First-principles data

| Compound | Space group | System | Method | Volume [Å3/atom] | measured |
|---|---|---|---|---|---|
| CuPt-ordered Ga2PAs | R3m, No. 160 | - | PET-OMat-S (machine-learned potential) | 22.3 | - |
| calcite-type gallium borate | R-3c, No. 167 | - | GGA-PBE | 8.9 | volume 8.53 Å³/atom (100 K, diffraction) |
| NbHf3N4 | C2/m, No. 12 | -2.4% biaxial strain in the (010) plane | PET-OMat-S (machine-learned potential) | 11.2 | - |
| layered hexagonal scandium nitride | - | - | WC | 13.2 | ScN (Fm-3m): volume 10.94 Å³/atom (diffraction) |
| CdMg4O5 | I4/m, No. 87 | - | GGA-PBE | 10.5 | - |
| Gd3SnC | Pm-3m | - | SevenNet-0 (machine-learned potential) | 24.3 | - |
| MoRe3 | P-6m2 | - | GGA-PBE | 15.2 | - |
| MoW2Nb | Pmmm, No. 47 | -1.5% biaxial strain in the (001) plane | GGA-PBE | 16.2 | - |